Compound, Space group, Case, Functional, Remark, Calculated min. direct gap [eV], experimental value
MgCr2O4 (magnesium chromite), Cmcm, -, r²SCAN0, -, 5.74, "MgCr2O4 (Fd-3m): optical gap = 1.95 eV (nanostructure, diffuse reflectance)"
InBr3 (indium(III) bromide), C2/m, -, r²SCAN+D3, -, 3.17, -
γ-Ag2WO4, Fd-3m, on the r2SCAN structure, DD-RSH-CAM with spin-orbit coupling, -, 4.54, "band gap = 3.21 eV (powder, diffuse reflectance)"
Sm2O3, C2/m, on the r2SCAN structure, r²SCANh, 4f levels left out, 5.22, "Sm2O3 (B-form, C2/m): optical gap = 5.04 eV (film, 298 K, UV absorption edge)"
monoclinic thallium gallium diselenide, C2/c, -, revPBE, it relaxed far from the starting structure, 1.68, -
wurtzite AlN, P63mc, -, PBE0, -, 6.35, band gap = 6.19 eV (7 K)
B1 cesium fluoride, -, -, LDA, -, 5.40, -
TlHgCl3, Pnma, geometry optimized at the r²SCAN+rVV10 level, r²SCANh, -, 3.42, "band gap = 2.74 eV (single crystal, 292 K, optical absorption edge)"
powellite (calcium molybdate), -, r²SCAN-relaxed geometry, HSE06 with spin-orbit coupling, -, 4.88, "band gap = 3.87 eV (powder, optical band gap)"
Tl2CdSnSe4, I-42m, geometry optimized at the r²SCAN+rVV10 level, DD-r²SCANH with spin-orbit coupling, -, 1.21, band gap = 1.39 eV (optical)
half-Heusler HfPdSn, -, -, HSE06, -, 1.76, -
Hg3AsS4Br, P6_3mc, r²SCAN-relaxed geometry, "G₀W₀@r²SCAN, plus r²SCAN's shift by spin-orbit coupling", -, 2.88, -
orthorhombic cadmium orthostannate, -, r²SCAN-relaxed geometry, HSE06 with spin-orbit coupling, -, 2.09, -
Li2CdGeS4, Pmn2_1, -, HSE06, -, 3.49, band gap = 3.15 eV
Sr-åkermanite (strontium magnesium disilicate), P-42_1m, r²SCAN-relaxed geometry, G₀W₀@HSE06, -, 8.51, -
tetragonal PbTiO3, P4mm, -, "r²SCAN+rVV10, corrected for spin-orbit coupling", -, 2.58, -
BaFe2Se3, Pnma, -, r²SCANh, -, 1.91, "band gap = 0.25 eV (single crystal, 300 K, optical conductivity onset from reflectivity)"
pyrite-type NiSe2, Pa-3, -, r²SCAN+D4, -, 0.62, -
Pb2Nb2O3(SeO3)4, C2/c, r²SCAN-relaxed geometry, G₀W₀@HSE06, -, 4.95, -
HgF2, Fm-3m, -, "r²SCAN+rVV10, corrected for spin-orbit coupling", -, 1.00, -
HoCoO3, Pnma, on the r2SCAN+U structure, B3LYP, 4f levels left out, 3.38, -
modified-fluorite ruthenium(IV) oxide, -, -, r²SCANh, -, 1.13, -
PbSiO3, P2/c, -, B3LYP, -, 4.75, -
EuCdGeS4, Ama2, on the r2SCAN structure, PBE0, -, 2.85, band gap = 2.5 eV (orthorhombic)